Computed values

Tl2HfTe3 [P21/m] by r²SCAN+rVV10 → net magnetic moment μ 0.00 μB per atom
ZnInPSe [R3m, no. 160] by r²SCAN+rVV10 → lattice contribution to the thermal conductivity along a at 300 K (Boltzmann transport, r2SCAN functional) 16.43 W/(m·K), component of the lattice thermal conductivity tensor along b at 300 K (DFT-r2SCAN, BTE) 16.43 W/(m·K), κL,c(300 K) from DFT (r2SCAN) + phonon BTE 14.31 W/(m·K), MFP below which phonons contribute 50% of κ_lat at 300 K (r²SCAN, BTE) 104.9 nm, direction-averaged phonon thermal conductivity of the isotopically pure crystal at 300 K from the Boltzmann transport equation with r2SCAN 16.38 W/(m·K), Γ_4ph/Γ_total of heat-carrying phonons at 300 K (r2SCAN, BTE) 18.2 %
Zr3AlO [Pm-3m, no. 221] by r2SCAN meta-GGA → incompressibility 142 GPa
CeMgCu2 [P63/mmc] by r2SCAN meta-GGA (remark: the magnetic order is undecided) → largest atom-resolved magnetic moment 0.87 μB, Js 0.00 T, Fermi-level spin polarization magnitude 0.00 %, min(E_non-FM) − EFM -1 meV per magnetic atom
Pd2Bi [Cmc21] by r²SCAN, with independent particles → film extinction coefficient at 193 nm 1.78, film n at 193 nm 1.37, layer thickness d (OD = 3, λ = 193 nm) 62 nm
Sc3AuO [Imma, no. 74] by r2SCAN meta-GGA → net magnetic moment μ 0.00 μB per atom
AgCdGaTe3 [C222_1, no. 20] by HSE06 hybrid DFT → ΔHf -0.46 eV/atom
Pt2GaSb [Pmn2_1, no. 31] by r²SCAN+rVV10 → net magnetic moment μ 0.00 μB per atom
Zn2SiSe4 [I-4, no. 82], temperature: 300 by r²SCAN+rVV10 → LTC in the direction of easiest heat flow at 300 K from the phonon Boltzmann equation at the r2SCAN level 7.95 W/(m·K), direction-averaged phonon thermal conductivity of the isotopically pure crystal at 300 K from the Boltzmann transport equation with r2SCAN 7.68 W/(m·K), Γ_4ph/Γ_total of heat-carrying phonons at 300 K (r2SCAN, BTE) 6.8 %, MFP below which phonons contribute 50% of κ_lat at 300 K (r²SCAN, BTE) 95.9 nm, lattice contribution to the thermal conductivity along a at 300 K (Boltzmann transport, r2SCAN functional) 7.95 W/(m·K), component of the lattice thermal conductivity tensor along b at 300 K (DFT-r2SCAN, BTE) 7.95 W/(m·K)
Ag2HgSnTe3S [Cm, no. 8] by G₀W₀@r²SCAN → Nv*K* (electrons, G_0W_0) 0.8, electron effective mass m* from single-shot GW along the axis of smallest mass 0.10 m₀, maximum eigenvalue of the G0W0 electron effective mass tensor 0.12 m₀, assured Fermi surface complexity factor for electrons from G0W0 0.8, assured conduction-band density of states effective mass in the G0W0 approximation 0.10 m₀
HfTiAl [P6_3/mmc, no. 194], (11-20) surface plane by r2SCAN meta-GGA → work function φ 4.41 eV
HoFe2Ge2 [I4/mmm, no. 139], compare: elements by DFT-LDA (remark: 4f levels left out) → band gap calculated within the local density approximation 0.00 eV [observed: band gap 0 eV (metallic, no gap)]
TaGe [P2_13, no. 198], (221) surface plane by r2SCAN meta-GGA → E_surf 2.09 J/m^2
Li2BaSi [Pmmn, no. 59], (101) surface plane by r2SCAN meta-GGA → E_surf 0.49 J/m^2
Sc5GeTe5 [C2/m] by r2SCAN meta-GGA → minimum plasma energy over polarizations 2.28 eV, median-to-maximum ratio of the plasma frequencies along the three principal axes 0.88, fraction of incident solar radiation absorbed by a flat surface 63 %, visible light transmittance of a film 10 nm thick 35 %, plasmonic quality factor −ε1/ε2 at 633 nm 0.00, reflectance R at λ = 633 nm 37 %
SrNi4O8 [R-3m, no. 166], start: HSE06 by G₀W₀@HSE06 → QP energy gap Eg from HSE06-based G0W0 2.17 eV, minimum spin-conserving direct band gap (HSE06+G0W0) 2.17 eV, energy separation between spin-up and spin-down conduction band minima from one-shot GW on HSE06 0.00 eV, VBM exchange splitting ΔEex (G₀W₀/HSE06) 0.00 eV
defect chalcopyrite ZnGa2Se4 [I-4] by r²SCAN+rVV10 → volumetric mass density 5.21 g/cc, formation energy with respect to competing phases -28 meV atom⁻¹, E_coh per atom 3.41 eV/atom [observed: density 5.21 g/cm³ (defect chalcopyrite, structure uncertain)]
AuSn5As4 [I4/mmm, no. 139] by Eliashberg theory (on r²SCAN's linear response, with PBEsol's spin-orbit correction) → r2SCAN superconducting coherence length in the clean limit, including any spin-orbit correction 146 nm, λ⟨ω²⟩ (r2SCAN, with any SOC correction) 133 meV², logarithmic average phonon frequency ω_log in r2SCAN, including any spin-orbit correction 11.3 meV
ordered Sn0.2Ge0.8Te0.8Se0.2 [R3m, no. 160], (11-20) surface plane by r²SCAN+rVV10 → E_surf 0.47 J/m^2
Mg2NiNb2O8 [C2/c, no. 15] by r²SCAN+U (remark: the magnetic order is undecided) → net magnetic moment μ 0.15 μB per atom
Ba8SrB6N12 [Pm-3m, no. 221] by r2SCAN meta-GGA → ΔHf -1.23 eV/atom
Tm2CdIn5 [Pbam] by r2SCAN meta-GGA → atomic volume 23.5 A^3/atom
chalcopyrite cadmium tin diphosphide [I-42d, no. 122] by phonons at Γ and the response to a field (r²SCAN+rVV10) → low-frequency dielectric constant used as input to AMSET 13.2, effective phonon energy for polar optical scattering 39 meV
Lu2CoGe6 [Amm2, no. 38] by r2SCAN meta-GGA → volumetric mass density 8.50 g/cc, formation energy with respect to competing phases 52 meV atom⁻¹, E_coh per atom 4.48 eV/atom, density of states at the Fermi energy 0.39 per eV per atom
Sr3MgGeN4 [Pnna, no. 52], (001) surface plane by r2SCAN meta-GGA → E_surf 0.88 J/m^2
Y3MgAl [Cmcm, no. 63] by r2SCAN meta-GGA → net magnetic moment μ 0.00 μB per atom
hexagonal gallium monosulfide by rev-vdW-DF2 → atomic volume 22.0 A^3/atom [observed: volume 21.57 Å³/atom (diffraction)]
V3C [P6_322, no. 182], (11-22) surface plane by r2SCAN meta-GGA → work function φ 4.14 eV
Ta2V2C3 [C2/m], (101) surface by r2SCAN meta-GGA → work function φ 3.60 eV
Li2BaMg10 [Fmmm, no. 69], (110) surface plane by r2SCAN meta-GGA → E_surf 0.65 J/m^2
Yb9Sn3O2 [P-3m1] by r2SCAN meta-GGA → atomic volume 23.7 A^3/atom
Sc5Bi4Se [C2/m, no. 12] by r2SCAN meta-GGA → ΔHf -1.01 eV/atom